Computed values

Calculations on Zr5NbSi4 in P4/m with r2SCAN yield an average volume per atom of 18 A^3/atom.
Calculations on palladium monosilicide in Pm-3m with PBEsol yield a polycrystalline longitudinal sound velocity of 5.133 km s⁻¹, an aggregate shear-wave velocity V_S of 1.920 km s⁻¹ and a Debye temperature from elastic constants of 270.2 K.
With DD-r2SCANH, we obtain for BeMg2Te3 in Cmc2_1 a theoretical direct gap E_g,dir of 4.094 eV and a median optical transition energy of 6.386 eV.
Calculations on Rh5Ni in P4/mmm with AM05 yield a density of states within about 0.2 eV of the Fermi energy of 1.467 states/eV per atom.
Calculations on Sc3CoAg2 in Cmmm (-1.2% biaxial strain parallel to (001)) with r2SCAN yield a length of lattice vector a of 4.578 Å, a b of 13.69 Å, a length of lattice vector c of 6.928 Å, a theoretical density of 6.267 g/cm^3, an average nearest-neighbor distance of 2.767 Å and a minimum first-shell distance around Sc of 2.671 Å.
With PET-OMat-S (machine-learned potential), we obtain for CaMn2Sn2 in I4/mmm (remark: not the ground state; doubtful: it relaxed to a cell whose proportions differ from the given one's by over 8%) an enthalpy of formation of -0.1 eV/atom.
Calculations on C16H20S2 in P-1 with HSE06+D3(BJ) (remark: doubtful: the cell isn't fully relaxed) yield a theoretical direct gap E_g,dir of 3.394 eV and a m_h* (harmonic average over directions) of 3.262 mₑ.
With PBEsol, we obtain for Pd5Cu3 in P4/mmm (+0.75% [100]/[001] shear strain) a theoretical band gap of 0.0 eV.
With PBEsol, we obtain for Ba2VO3H in Immm (remark: doubtful: it relaxed to a cell whose proportions differ from the given one's by over 8%) a net magnetization of 0.0 μ_B/atom.
With WC, we obtain for Lu4CSeS in Imma (remark: doubtful: it includes the strain energy of another functional's geometry) an enthalpy of formation of -1.2 eV/atom.
Calculations on germanium(IV) bromide in I-42m (external pressure of 6 GPa) with rVV10 (remark: doubtful) yield a m_h* (harmonic average over directions) of 0.550 mₑ.
With PBEsol, we obtain for BeZn4S3Se2 in I-4m2 a lowest optical-branch frequency at the BZ center (negative for an imaginary mode) of 62.25 cm-1.
Calculations on AgGa2PSe2 in I-4m2 (+0.5% biaxial strain parallel to (001)) with r2SCAN yield an average volume per atom of 23 A^3/atom.
Calculations on Gd2CN2O2 in P-3m1 with MACE-MPA-0 (machine-learned potential) yield an enthalpy of formation of -2.3 eV/atom.
Calculations on Mn6C in P-31m with r2SCAN yield an elastic stiffness c33 of 504.0 GPa, an elastic stiffness c44 of 165.3 GPa, a Hill-averaged Poisson ratio of 0.282, a polycrystalline longitudinal sound velocity of 7.929 km s⁻¹, an aggregate shear-wave velocity V_S of 4.371 km s⁻¹ and a Debye temperature from elastic constants of 676.2 K.
With MACE-MPA-0 (machine-learned potential), we obtain for Ni2Cu4SnBi7 in Pm an enthalpy of formation of 0.1 eV/atom.
Calculations on Y3TiO in Pm-3m with SevenNet-l3i5 (machine-learned potential) yield a Voigt–Reuss–Hill shear modulus of 30.26 GPa, a VRH Young's modulus of 82.52 GPa, an elastic stiffness c11 of 144.2 GPa, an elastic stiffness c12 of 79.12 GPa, an elastic stiffness c44 of 28.83 GPa and a Hill-averaged Poisson ratio of 0.364.
Calculations on CrAu4 in I4/m with PBEsol yield a density of states within about 0.2 eV of the Fermi energy of 0.532 states/eV per atom and a maximum local spin moment of 3.394 μB. As measured, it has an ordered moment of 3.2 μB (Au4X structure, for Cr, literature magnetic measurement).
With HSE06, we obtain for Li2CaMgCl6 in R3 a m_e* of 0.41 mₑ.
Calculations on Mg2Cd5Te7 in R3m (+1.5% biaxial strain parallel to (0001)) with PBEsol yield an average volume per atom of 35 A^3/atom.
With HSE06, we obtain for TeSe3O8 in C2 (remark: doubtful) a m_h* (harmonic average over directions) of 3.288 mₑ.
With PET-OMat-S (machine-learned potential), we obtain for B2Al3As4Sb in Imm2 an enthalpy of formation of 0.0 eV/atom.
With PBEsol, we obtain for Zr2CoAu3 in P4mm a density of states within about 0.2 eV of the Fermi energy of 0.551 states/eV per atom, a spin polarisation near the Fermi level of -11.24 % and a maximum local spin moment of 0.863 μB.
With PET-OMAD-S (machine-learned potential), we obtain for LaBi3Mo4N12 in C2 (remark: without LO-TO splitting) a highest phonon wavenumber at q = 0 (without LO–TO splitting) of 986 cm-1.